compound & symmetry & case & experiment & method & remark & result \\
\hline
RbZnIn2P3 & Ama2 & - & - & r2SCAN meta-GGA & - & density 4.32 g/cm³; energy above competing phases 26 meV/atom; cohesive energy 2.88 eV/atom \\
rhombohedral Bi$_{3}$Po$_{2}$Te$_{2}$ & R$\bar{3}$m & - & - & r2SCAN+D4 & - & highest plasma frequency of any direction 4.58 eV; resistivity times mean free path 21.5 10⁻¹⁶ Ω m²; resistivity times mean free path, along the best axis 18.7 10⁻¹⁶ Ω m²; resistivity times mean free path, along the worst axis 30.5 10⁻¹⁶ Ω m² \\
rhombohedral copper tin oxide (Cu$_{6}$SnO$_{3}$) & R$\bar{3}$ & - & - & r2SCAN meta-GGA & - & net moment 0.00 μB per atom \\
Mg2AgB3 & P-3m1 & - & - & r2SCAN meta-GGA & - & resistivity at 300 K of a square wire 8 nm wide in r2SCAN 19.9 μΩ cm \\
tetragonal Al$_{2}$SiO$_{4}$F$_{2}$ & P4$_{2}$/mnm & - & Al2SiO4F2 (topaz, Pnma): bulk modulus 170.1 GPa (single crystal, 293 K, Reuss value from single-crystal elastic constants) & r2SCAN meta-GGA & - & bulk modulus 226 GPa \\
cubic cobalt & Fm$\bar{3}$m & - & saturation magnetisation 1.759 T (γ); Co (cubic close-packed (fcc), nanocrystalline, Fm-3m): ordered moment 1.8 μB (film, 21.6 nm, for Co, 300 K, SQUID magnetometry) & r2SCAN meta-GGA & - & largest atomic moment 1.95 μB; magnetisation 1.98 T; size of the spin polarisation at Fermi level 59 %; lead of parallel spins over the best other order 267 meV per magnetic atom \\
YOF & P4/n & temperature: 300 & - & Boltzmann equation in r2SCAN & - & mean width of the phonons, as a share of their frequency, in r2SCAN at 300 K 9.4 % \\
SiSF8 & R3 & - & - & r2SCAN+rVV10 & - & density 2.47 g/cm³; energy above competing phases 72 meV/atom; cohesive energy 4.04 eV/atom \\
LiBe & Fd-3m & spin-orbit: if heavy & - & isotropic Eliashberg theory in r2SCAN & - & superconducting temperature by isotropic Eliashberg theory in r2SCAN, with any correction for spin-orbit coupling 4.1 K \\
cubic ZrHg$_{3}$ intermetallic & Pm$\bar{3}$m & spin-orbit: if heavy & superconducting temperature 3.28 K & Eliashberg theory (on r2SCAN's linear response, with PBEsol's spin-orbit correction) & - & superconducting temperature by isotropic Eliashberg theory 1.6 K; superconducting temperature by anisotropic Eliashberg theory in r2SCAN, with any correction for spin-orbit coupling 1.9 K; electron-phonon coupling λ 0.64; logarithmic mean energy of the phonons that couple in r2SCAN, with any correction for spin-orbit coupling 7.6 meV; Sommerfeld coefficient γ in r2SCAN, with any correction for spin-orbit coupling 12.11 mJ/(mol K²); London penetration depth without defects in r2SCAN, with any correction for spin-orbit coupling 61 nm \\
trigonal RbHfNOF$_{6}$ & P3m1 & - & - & r2SCAN+rVV10 & - & computed band gap 3.67 eV \\
perovskite NaSbO3 & Pnma & temperature: 300, bands: hse06, carriers: electrons, doping: 19 & - & AMSET (r2SCAN's bands fitted to HSE06's, with spin-orbit coupling) & - & Seebeck coefficient with 10¹⁹ electrons per cm³ at 300 K by AMSET -158 μV/K; peak power factor with electrons at 300 K by AMSET 3.5 μW/(cm K²); peak power factor with electrons at 300 K by AMSET along the best axis 3.8 μW/(cm K²); ratio of the best axis's peak power factor with electrons at 300 K by AMSET to the worst axis's at that doping 1.2; peak figure of merit with electrons at 300 K for an assumed lattice 0.09 \\
tetragonal iron molybdenum oxide (FeMo$_{2}$O$_{4}$) & I4$_{1}$/amd & - & - & r2SCAN+U & the magnetic order is undecided & largest atomic moment 3.37 μB; magnetisation 0.00 T \\
CoSn-type PtTl & - & - & - & r2SCAN meta-GGA & - & density 15.16 g/cm³; energy above competing phases 24 meV/atom; cohesive energy 4.05 eV/atom; states at Fermi level 0.27 per eV per atom \\
rhombohedral rhodium iridium oxide (Rh$_{5}$Ir$_{3}$O$_{12}$) & R3 & - & - & r2SCAN meta-GGA & - & net moment 0.00 μB per atom \\
tetragonal Mg$_{2}$Be$_{8}$Se$_{7}$S$_{3}$ & P$\bar{4}$m2 & - & - & HSE06 hybrid DFT & - & computed band gap 3.47 eV \\
cubic Th$_{3}$Ni$_{4}$In$_{13}$ intermetallic & Pm$\bar{3}$n & - & - & r2SCAN meta-GGA & - & density 9.12 g/cm³; energy above competing phases 10 meV/atom; cohesive energy 3.74 eV/atom; states at Fermi level 0.39 per eV per atom \\
monoclinic Si$_{2}$TeS$_{3}$ & P2$_{1}$/c & - & - & r2SCAN+rVV10 & - & volume 26.6 Å³ per atom \\
hexagonal tungsten boride (W$_{3}$B$_{5}$) & P$\bar{6}$2m & spin-orbit: if heavy & - & Eliashberg theory (on r2SCAN's linear response, with PBEsol's spin-orbit correction) & - & superconducting temperature by isotropic Eliashberg theory 3.4 K; superconducting temperature by anisotropic Eliashberg theory in r2SCAN, with any correction for spin-orbit coupling 4.4 K; electron-phonon coupling λ 0.57; logarithmic mean energy of the phonons that couple in r2SCAN, with any correction for spin-orbit coupling 26.8 meV; Sommerfeld coefficient γ in r2SCAN, with any correction for spin-orbit coupling 9.39 mJ/(mol K²); London penetration depth without defects 46 nm \\
monoclinic InSb$_{2}$Se$_{4}$I & C2/m & - & - & r2SCAN meta-GGA & - & computed band gap 0.83 eV \\
orthorhombic Na$_{4}$GaAlTa$_{2}$O$_{10}$ & Pmc2$_{1}$ & - & - & an optimally tuned hybrid (PBE-based) & - & tuned share of exact exchange at short range 31.7 %; spread of the Wannier function that it's tuned on 0.90 Å² \\
Cr3BeSiB4 & Imm2 & (112) surface, no spin & - & DFT (PBEsol) & - & surface energy 2.29 J/m² \\
hexagonal hafnium titanium tantalum nitride (Hf$_{3}$Ti$_{2}$TaN$_{6}$) & P$\bar{6}$m2 & - & - & r2SCAN meta-GGA & - & bulk modulus 290 GPa \\
monoclinic sodium silver aluminum oxide (NaAgAl$_{2}$O$_{4}$) & P2$_{1}$ & - & - & r2SCAN+rVV10 & - & energy of formation -2.48 eV per atom \\
hexagonal rhenium iridium boride (Re$_{6}$IrB$_{3}$) & P6$_{3}$mc & (21$\bar{3}$1) surface plane & - & r2SCAN meta-GGA & - & surface energy 3.15 J/m² \\
monoclinic cesium thallium titanium oxide (Cs$_{4}$Tl$_{2}$Ti$_{2}$O$_{7}$) & P2$_{1}$/c & (011) surface plane & - & r2SCAN meta-GGA & - & surface energy 0.22 J/m² \\
orthorhombic lanthanum manganese boride (LaMnB$_{4}$) & Cmmm & (131) surface plane & - & r2SCAN meta-GGA & - & work function 3.23 eV \\
In3TaSe4 & I-43m & - & - & B3LYP & - & volume 34.3 Å³ per atom \\
Ba2Ru3O9 & I23 & (100) surface & - & r2SCAN meta-GGA & - & surface energy 0.96 J/m² \\
cubic aluminum silicide (Al$_{15}$Si$_{4}$) & I$\bar{4}$3d & - & - & a learned potential, on a structure that the potential relaxed and DFT didn't & - & volume by a learned potential, on a structure that it relaxed and DFT didn't 16.01 Å³ per atom; formation energy by a learned potential, on a structure that it relaxed and DFT didn't 0.168 eV per atom; energy above rivals by a learned potential, on a structure that it relaxed and DFT didn't 168 meV per atom \\
ZnAl2As2Se & Cmc21 & - & - & r2SCAN+rVV10 & - & volume 22.6 Å³ per atom \\
rhombohedral silicon hexaboride & R$\bar{3}$m & - & SiB6 (Pnnm): density 2.43 g/cm³ (ceramic, sintered) & r2SCAN meta-GGA & - & density 2.38 g/cm³; energy above competing phases 72 meV/atom; cohesive energy 5.93 eV/atom; states at Fermi level 0.22 per eV per atom \\